Simulation summary

aragonite CaCO3 (Pnma)
functional: HSE06
electronic permittivity: 2.64
lab value: CaCO3 (R-3c): electronic permittivity 2.63 (in the basal plane, infrared reflectance)